Computed values

According to WC, Cu₂SnS₂Se in No. 36 (remark: doubtful: it includes the strain energy of another functional's geometry) has a formation energy per atom of -0.33 eV/atom. At the PET-OMat-S (machine-learned potential) level, KMgCuSe₂ in No. 13 (remark: without LO-TO splitting) shows a highest Γ-point phonon frequency of 319 cm⁻¹. At the HSE06 level, LaAg₂Al₂ in No. 139 (at 3 GPa) (remark: without LO-TO splitting) shows a highest Γ-point phonon frequency of 361 cm⁻¹. At the PBEsol level, HfTa₂Mo₃C₆ in No. 123 shows a V/N of 10.7 Å^3/atom. When CuGaSe2 (I-42d) is measured, the volume is 21.76 Å³/atom (293 K, diffraction). At the HSE06 level, chalcopyrite copper gallium diselenide in No. 122 shows a V/N of 22.2 Å^3/atom. According to HISS+SOC, LaCu2InO4 in P-3m1 (+3% biaxial strain in the (0001) plane) has a lowest ω_opt(Γ) (< 0 if imaginary) of 32.77 cm⁻¹. At the r²SCAN level, BeHg₂Zn₂Te₅ in No. 160 shows a V/N of 30.0 Å^3/atom. In experiments on unstrained HfGe2 (Cmcm), the band gap is 0 eV (a metal, no gap). According to HSE06, HfGe2 in Cmcm (-4.5% biaxial strain in the (010) plane) has a calculated electronic band gap of 0.00 eV.